Calculated properties

Mo2BC in Cmcm; revPBE+D3; C33: 610 GPa; C44: 190 GPa; C66: 195 GPa
jeppeite (K2Ti6O13) in C2/m; HSE06+D3; atomic volume: 12.3 Å3/atom; vs experiment: volume 12.73 Å³/atom (diffraction)
rock salt InTe; PBE0 (remark: without LO-TO splitting); top zone-centre optical mode: 80 cm-1
rock salt TmTe in Fm-3m, 4f states included as valence states; B3LYP; atomic volume: 34.6 Å3/atom; vs experiment: volume 27.57 Å³/atom (diffraction)
Ba2GaSe4 in P21/c, at the r2SCAN+rVV10 geometry; LC-ωPBE; calculated minimum vertical gap between the valence and conduction bands: 6.71 eV; vs experiment: band gap 1.63 eV (UV/vis/NIR diffuse reflectance)
KBO2 in R-3c; PBE; lattice constant a: 12.861 angstrom; cell parameter along the c axis: 7.537 angstrom; vs experiment: a = 12.77, c = 7.35 Å
spinel LiTi2O4 in Fd-3m; BLYP; lattice constant a: 8.521 angstrom; vs experiment: a = 8.405 Å (spinel, 300 K)
α-MnMoO4 in C2/m; revPBE (remark: in its own antiferromagnetic order); net magnetization: 0.00 μB per atom
K2ZnSn2Se6 in P4/ncc; revPBE (remark: it relaxed far from the starting structure); E_form: -0.72 eV/atom
CsCeCdSe3 in Cmcm; PBE0 (remark: in its own antiferromagnetic order); net magnetization: 0.00 μB per atom
VMoO5 in P4/n; r2SCAN+D3 (remark: D3 may have made this false); atomic volume: 12.9 Å3/atom; vs experiment: volume 13.30 Å³/atom (diffraction)
orthorhombic YFeO3 in Pnma; RPBE (remark: of the electrons alone, at long wavelengths); index of refraction: 3.14; double refraction: 0.156; vs experiment: size of the birefringence 0.034 (single crystal, n_a - n_b, light along c, wavelengths 1100-1800 nm; later compensator data somewhat smaller, polarization rotation spectrum)